DFT results

At the HSEsol level, Ga3Nb5 [I4/mcm] shows a cell volume per atom of 16.4 Å³/atom. In the lab, it shows a volume of 16.78 Å³/atom (diffraction). According to HSEsol, zincblende SeZn has a length of lattice vector a of 5.635 Å. As measured, it has a = 5.667 Å (zinc blende, 300 K). At the CAM-B3LYP level, In2Te4Zn [I-4] (on the r2SCAN+rVV10 structure) shows a computed direct band gap of 4.03 eV. Measurements on In2Te4Zn (I-4) find a smallest direct gap of 1.87 eV (reflectivity). According to rev-vdW-DF2, CHf2Sn MAX phase [P63/mmc] has a length of lattice vector a of 3.331 Å and a unit cell dimension c of 14.362 Å. As measured, it has a = 3.3, c = 14.4 Å.